First-principles data

GeSi<sub>7</sub> (P-4m2, tetragonal) by PBEsol => calculated band gap 0.4 eV
Pb4SnS5 (I4/mmm) by revTPSS => calculated band gap 0.0 eV [lab value: Pb0.8Sn0.2S (alloy, Pnma): band gap = 1.22 eV (295 K, diffuse reflectance)]
CdHg<sub>2</sub>Te<sub>3</sub> (cadmium mercury telluride) (C2, monoclinic), +3% uniaxial deformation along [100], cell otherwise fixed by HSE06@PBE => calculated band gap 1.4 eV
SrGeCO (P3m1, trigonal), lattice fixed to that of SrSnCO by PBEsol => calculated band gap 0.0 eV
Li3Sb (Fm-3m) by PBE => calculated band gap 0.7 eV [lab value: band gap = 1.25 eV (β)]
AuIn intermetallic (P4/mmm, tetragonal) by PBE+D3(BJ) => calculated band gap 0.0 eV [lab value: AuIn (phase not stated): band gap = 0 eV (a metal, no gap)]
Hf7V (P-6m2), -1% biaxial strain in the (0001) plane by PBEsol (remark: doubtful) => calculated band gap 0.0 eV
BaPbHf2O6 (P4/mmm), -4.5% biaxial strain in the (001) plane by TPSS => calculated band gap 3.4 eV
InGaS<sub>2</sub> (indium gallium sulfide) (P-6m2, hexagonal) by HSE06@PBE => calculated band gap 1.8 eV
ScGe<sub>2</sub>TaO<sub>6</sub> (Fm-3m, cubic) by PBEsol => calculated band gap 1.6 eV
Fe3Cu (Cmmm) by PBEsol => calculated band gap 0.0 eV
In<sub>3</sub>GaP<sub>4</sub> (indium gallium phosphide) (Pm, monoclinic) by HSEsol => calculated band gap 1.2 eV [lab value: In0.75Ga0.25P (P63mc): band gap = 1.6 eV (nanostructure, 10 K, photoluminescence assigned to band-to-band emission)]
Zr<sub>2</sub>PbSiO<sub>8</sub> (I-4m2, tetragonal) by HSE06@PBE => calculated band gap 3.8 eV
Sn3Sb2 (Pn-3m), +2% biaxial strain in the (001) plane, other dimensions held by PBE => calculated band gap 0.0 eV [lab value: unstrained Sn3Sb2 (phase not stated): band gap = 0 eV (a metal, no gap)]
As2Se3, sheet by PBE => calculated band gap 0.7 eV
HfTaC<sub>2</sub> (hafnium tantalum carbide) (P2/m, monoclinic), ordered variant in P2/m by rev-vdW-DF2 => calculated band gap 0.0 eV